Simulation summary

1. CdMg3Se4 (P-43m): r2SCAN+rVV10 formation energy from the elements -1.3 eV/atom
2. MoV2TiO10 (Pc): r2SCAN+rVV10 theoretical band gap 2.3 eV
3. Mg2PbO4(100) surface (Fd-3m): DFT (r2SCAN) surface energy 1.2 J m⁻²
4. Sr6Ru3O14 (P3): r2SCAN+rVV10 formation energy from the elements -2.2 eV/atom
5. SrSc4Ru3Sb (P4/nmm): DFT (r2SCAN) shear modulus of elasticity 41 GPa, Young's modulus of elasticity 106 GPa
6. GaNiFe (F-43m): DFT (r2SCAN) shear modulus of elasticity 47 GPa, Young's modulus of elasticity 127 GPa
7. IrCa3N (Pnma): hybrid DFT (HSE06) theoretical band gap 0.3 eV
8. AlZnCu2Pt4(001) surface (P4/mmm): DFT (r2SCAN) work function φ 4.3 eV
9. K2(HCO3)F·H2O (P21/m): r2SCAN+rVV10 net magnetic moment μ 0.0 μB per atom
10. Sn2CdBeP4 (I-4): a search for surface states (r2SCAN) (remark: may differ on a face or cut of like energy) theoretical extent of unoccupied surface states into the band gap 0.42 eV, theoretical in-gap extent of occupied surface states above the bulk VBM 0.07 eV, theoretical portion of the bandgap spanned by surface states 0.49 eV
11. double perovskite calcium orthotellurate: derived from HSE06, and from the study of self-trapping (r2SCAN, with the carrier's self-interaction removed), with any spin-orbit correction theoretical Eg (incl. any SOC shift) − small electron polaron level depth 2.92 eV
12. H9O49PbFe5S12 (P1): r2SCAN+U K0 22 GPa
13. Th11Cs24PoSe36 (Cm): HSEsol theoretical band gap 2.7 eV
14. Cd2Ca3O5 (C2/m): r2SCAN+rVV10 K0 131 GPa
15. V2GeP3 (Cm): DFT (r2SCAN) formation energy from the elements -0.5 eV/atom
16. Lu2Zn6Th2O6S7 (P-4m2), neutral O vacancy: DFT (r2SCAN) net magnetic moment of the vacancy supercell relative to the pristine supercell 0.00 Bohr magnetons
17. In2CuPS2 (I-4m2), neutral missing copper atom: DFT (r2SCAN) net magnetic moment of the vacancy supercell relative to the pristine supercell 0.00 Bohr magnetons
18. Lu2Se2S (R-3m): rev-vdW-DF2 theoretical density 7.07 g/cc, E_compound − E_competing phases 87 meV atom⁻¹
19. wurtsalt ZnZrN2 (P3m1): DFT (r2SCAN) shear modulus of elasticity 89 GPa, Young's modulus of elasticity 231 GPa
20. CdIn4As4S (R3m), neutral S vacancy, S-rich: r2SCAN+rVV10 formation enthalpy 2.8 eV
21. PbTlPt (P4/nmm): r2SCAN+rVV10 formation energy from the elements -0.2 eV/atom
22. Ti4Rb5O6F9 (Cm), start: r²SCAN: G0W0 from r2SCAN G0W0-corrected r2SCAN minimum direct band gap 4.80 eV, minimum direct gap minus fundamental gap from G0W0 on top of r2SCAN 0.00 eV
23. Ho3PON4 (I4/mcm): DFT (r2SCAN) (remark: 4f moments left out) net magnetic moment μ 0.0 μB per atom
24. Nd2La6O10NF (P2/m): hybrid DFT (HSE06) (remark: 4f levels left out) theoretical band gap 3.4 eV
25. Al2Ga4Cu6Hf (Immm): DFT-PBEsol formation energy from the elements -0.3 eV/atom
26. scandium aluminate perovskite: hybrid DFT (HSE06) V/N 9 Å^3/atom; vs experiment: volume = 9.30 Å³/atom (283 K, diffraction)
27. GeN (P63/mmc): r2SCAN+rVV10 K0 93 GPa
28. In3Sr5 (I4/mcm): DFT (r2SCAN) theoretical band gap 0.0 eV
29. ZnRe6Mo2W3Hf6 (C2): DFT (r2SCAN) formation energy from the elements -0.3 eV/atom
30. Rh2SrO4(302) surface (Pnma): DFT (r2SCAN) surface energy 1.7 J m⁻²
31. YLuCs2Si2S8 (P1): DFT (r2SCAN) theoretical density 3.71 g/cc, E_compound − E_competing phases 0 meV atom⁻¹, cohesive energy Ec 4.70 eV/atom
32. SnZnTeO6 (P312): DFT (r2SCAN) net magnetic moment μ 0.0 μB per atom